Simulation summary

| formula | space group | case | method | remark | result | experimental value |
|---|---|---|---|---|---|---|
| La8RhGe5 | I-4 | neutral N interstitial, 28-atom cell | DFT-PBEsol | - | density of states N(E) averaged over approximately E_F ± 0.4 eV 0.606 states/eV per atom | - |
| dicobalt germanide | Pnma | (100) slab, 7.4 Å film | DFT-HSE06 | - | work function 4.6 eV | - |
| TaSn2S4Se2 | Cm | ultrathin sheet, 2 layers | MS-PBEl | doubtful: the cells may differ in a second way, such as a distortion that only some of them made, so their differences needn't come from the stated change | density of states N(E) averaged over approximately E_F ± 0.2 eV 0.206 states/eV per atom | - |
| 1T-tantalum(IV) sulfide | P-3m1 | substitutional Cr on the Ta site, 1 in 9 | rVV10 | - | energy of substitution 1.0 eV | - |
| Ta4Nb2C5 | C2/m | substitutional Cl on the C site (site 3 of 3), 6.67% Cl | DFT-r2SCAN | - | density of states N(E) averaged over approximately E_F ± 0.4 eV 0.323 states/eV per atom | - |
| HfZr3Ti2N4 | Cm | - | DFT-r2SCAN | - | spectral reflectance at 589 nm 51.68 %; RI at 589 nm 2.873; optical extinction coefficient at a wavelength of 589 nm 2.964; RI at 193 nm 2.122; optical extinction coefficient at a wavelength of 193 nm 1.630 | - |
| AlB2As3 | I-4m2 | (100) slab, 7.1 Å film | TASK | - | computed electronic band gap 0.0 eV | - |
| WAl | P4/nmm | (101) slab, 11.3 Å film | DFT-r2SCAN | - | E_surf 3.0 J m⁻² | - |
| ZrMo2VS8 | Imm2 | substitutional In on the Mo site, 1 in 4 | r2SCAN+D3(BJ) | - | lattice parameter a 3.350 Å; b-axis length 24.07 Å; lattice parameter c 5.823 Å; average nearest-neighbor distance at the 6-coordinate dopant site 2.589 Å; relative change in volume per atom 4.317 % | - |
| Sc6AgTe2 | P-62m | - | DFT-HSE06 | - | density of states N(E) averaged over approximately E_F ± 0.4 eV 0.728 states/eV per atom | - |
| Na2CoSnO4 | P2/m | substitutional F on the O site (3-fold site), 1 in 16 | r2SCAN+rVV10 | - | total spin moment m_s of the cell 11.06 Bohr magnetons; largest local magnetic moment (spin contribution) 2.496 Bohr magnetons | - |
| Ti4CSb2 | I4/mmm | - | DFT-PBEsol | - | lowest zone-center optical phonon frequency (negative if imaginary) 74.36 cm^-1 | - |
| magnesia | - | substitutional Se on the Mg site, 1 in 27 | DFT-HSE06 | - | computed ε(lowest unoccupied) − ε(highest occupied) 2.232 eV; total spin moment m_s of the cell 2 Bohr magnetons; largest local magnetic moment (spin contribution) 0.705 Bohr magnetons | - |
| alpha-tungsten monoboride | I41/amd | (100) slab, 7.8 Å film | SG4 | - | density of states N(E) averaged over approximately E_F ± 0.2 eV 0.594 states/eV per atom | - |
| ordered In0.5Al0.5Cl3 | - | substitutional Se on the Cl site in a sheet, 1 in 24 | HISS | doubtful | ionization potential (IP) 8.5 eV | - |
| Cs2Tl3I2Br3 | C2/m | - | DFT-r2SCAN | - | computed electronic band gap 3.0 eV | - |
| Bi4Si3O12 | I-43d | Zn substituting for Bi, 1 in 8 | DFT-HSE06 | - | computed largest energy gap near the Fermi level 5.036 eV; computed ε(lowest unoccupied) − ε(highest occupied) 0.000 eV; total spin moment m_s of the cell 1 Bohr magnetons; largest local magnetic moment (spin contribution) 0.067 Bohr magnetons | undoped Bi4Si3O12 (I-43d): optical gap 4.35 eV (single crystal, transmission cut-off wavelength) |
| TaNb2C3 | P4/nmm | (100) slab, 6.3 Å film | optB88-vdW | doubtful: it includes the strain energy of another functional's geometry | E_surf 3.4 J m⁻² | - |
| InGaSTe | P-6m2 | substitutional Bi on the Te site, 1 in 8 | r2SCAN+D3(BJ) | doubtful: the moment doesn't fit the electron count, so bands are partly filled on this k-mesh | total spin moment m_s of the cell 0.652 Bohr magnetons; largest local magnetic moment (spin contribution) 0.219 Bohr magnetons | - |
| In3AlP2Sb2 | Pm | substitutional Cd on the In site (site 3 of 3), 1 in 12 | DFT-PBEsol | - | energy of substitution 0.3 eV | - |
| BaInVF6 | P3m1 | - | DFT-r2SCAN | - | largest local magnetic moment (spin contribution) 1.635 Bohr magnetons | - |
| Pt3Al | I4/mcm | substitutional Ge on the Pt site (site 1 of 2), 16.7% Ge | DFT-HSE06 | - | density of states N(E) averaged over approximately E_F ± 0.4 eV 0.326 states/eV per atom | - |
| Y2Pt2Bi | P4/mbm | substitutional La on the Y site, 1 in 12 | optB88-vdW | - | density of states N(E) averaged over approximately E_F ± 0.4 eV 0.441 states/eV per atom | - |
| Tl2ZrBr6 | R-3 | - | rev-vdW-DF2 | - | volume per atom 32 Å³/atom | - |
| Cs2ZnSbH | P21/m | - | DD-RSH-CAM | - | computed electronic band gap 2.4 eV | - |
| UAsS | I4/mmm | (100) slab, 5.7 Å film | DFT (LDA) | - | E_surf 1.4 J m⁻² | - |
| ZrTa2Fe3 | P4/mmm | - | DFT-PBEsol | - | density of states N(E) averaged over approximately E_F ± 0.2 eV 0.776 states/eV per atom; spin polarization near the Fermi level 61.50 %; largest local magnetic moment (spin contribution) 0.890 Bohr magnetons | - |
| Co2Al3 | I4/mmm | - | DFT-PBEsol | - | volume per atom 12 Å³/atom | - |
| Sr2Hf3O8 | C2/m | substitutional S on the O site (site 2 of 3), 1 in 16 | DFT-HSE06 | - | lattice parameter a 12.17 Å; b-axis length 6.610 Å; lattice parameter c 5.473 Å; average nearest-neighbor distance at the 2-coordinate dopant site 2.516 Å; relative change in volume per atom 2.868 % | - |
| Ru3CoAl4 | - | thin film exposing the (100) face, about 8 Å thick ({110} on the underlying cubic axes), with Ni for the outermost Al | DFT-PBEsol | doubtful | nearest-neighbor distance averaged over all atoms 2.437 Å; thickness d from the bottommost to the topmost atom 6.256 Å; shortest interatomic distance between a substituted site and the remainder of the film 2.389 Å | - |
| TiP2O6F2 | P-3 | substitutional Si on the P site, 1 in 6 | r2SCAN+rVV10 | doubtful: the moment doesn't fit the electron count, so bands are partly filled on this k-mesh | total spin moment m_s of the cell 0.562 Bohr magnetons; largest local magnetic moment (spin contribution) 0.034 Bohr magnetons | - |
| Rb2AgBr3Cl | Amm2 | - | DFT-r2SCAN | - | ΔE_f -1.4 eV per atom | - |